Benchmark for C13H9BrN2O2S (P21/c)

### Volume
| source | value | notes |
|---|---|---|
| r2SCAN+D3(BJ)-ATM | 10.92 Å³/atom | calculated |
| r2SCAN+D3(BJ) | 10.79 Å³/atom | calculated |
| HSE06+D3 | 11.23 Å³/atom | calculated |
| rVV10 | 10.74 Å³/atom | calculated |
| lab | 11.37 Å³/atom | 294 K, diffraction |